formula & symmetry & case & functional & remark & result & experiment \\
\hline
half-Heusler MnAuSb & - & - & PBEsol & not the ground state & calculated density 9.740 g cm⁻³; mean NN distance 2.745 Å; lattice parameter a 6.340 Å; mean Au-site bond distance (CN = 8) 2.745 Å & a = 6.379 Å \\
Li3Fe4NiO8 & C2/m & - & r2SCAN & - & magnetic moment per atom 0.4 μB/atom & - \\
ordered Ge0.125Si0.875 & Amm2, orthorhombic & -0.5% (100) biaxial strain & PBEsol & - & directionally averaged hole effective mass (harmonic mean) 0.209 m₀ & - \\
WSSe & - & ultrathin sheet, uniaxial strain ε_yy = +3%, y in-plane and ⊥ shortest lattice vector & PBEsol & - & calculated minimum direct band gap 1.567 eV & - \\
rutile GeO2 & - & initial structure: rutile & HSE06@PBE & - & calculated minimum direct band gap 3.420 eV & band gap 4.68 eV (rutile, 10 K, optical absorption) \\
Mn2FeCo & Immm, orthorhombic & +0.8% (001) biaxial strain & PBEsol & doubtful & N(E) within ~0.2 eV of E_F 1.351 states/eV per atom; average v_F 2.296 10⁵ m/s; maximum site-projected spin moment 2.127 Bohr magnetons; strain energy per atom 1.682 meV/atom & - \\
beta-Si3N4 & P63/m, hexagonal & +2.25% biaxial strain in (11-20), no Poisson relaxation & GFN1-xTB (tight binding) & - & directionally averaged hole effective mass (harmonic mean) 1.726 m₀; strain energy per atom 15.81 meV/atom; mean in-plane stress (negative in compression) 9.473 GPa & - \\
PbS & - & sheet & PBEsol & - & ionization energy 4.4 eV & - \\
CdHgZn2Te4 & I-4 & +1.5% uniaxial strain along [110] & PBEsol & - & strain energy per atom 1.045 meV/atom; longitudinal stress in uniaxial tension (+) or compression (−) 0.757 GPa & - \\
Sr2MnAlO5 & Ima2 & - & r2SCAN & - & magnetic moment per atom 0.4 μB/atom & - \\
Ga3PAsSb & P3m1, trigonal & - & LDA & without LO-TO splitting & highest Γ-point phonon frequency 359 1/cm & - \\
Ca2AlTaO6 & P4/mmm, tetragonal & - & SevenNet-l3i5+D3(BJ) (machine-learned potential) & - & bulk modulus K 181 GPa & - \\
TaNbW2Te8 & P-6m2, hexagonal & - & vdW-DF-C09 & - & N(E) within ~0.4 eV of E_F 0.444 states/eV per atom & - \\
ordered Ge0.5Si0.5O2 & Cmmm, orthorhombic & under uniaxial strain of +3% in the [100] direction & r2SCAN & - & lattice parameter a 6.229 Å; length of lattice vector b 6.130 Å; cell length c 2.749 Å; calculated density 5.212 g cm⁻³; mean NN distance 1.820 Å; d_min(Si–first shell) 1.781 Å & - \\
BaSrZr2O6 & I4/mmm, tetragonal & - & PBEsol & - & calculated energy band gap 3.2 eV & - \\
TaCrN2 & Pmm2 & - & MACE-MPA-0 (machine-learned potential) & - & wavenumber of the lowest-lying optical phonon at the Brillouin zone centre (negative if imaginary) 113.2 1/cm & - \\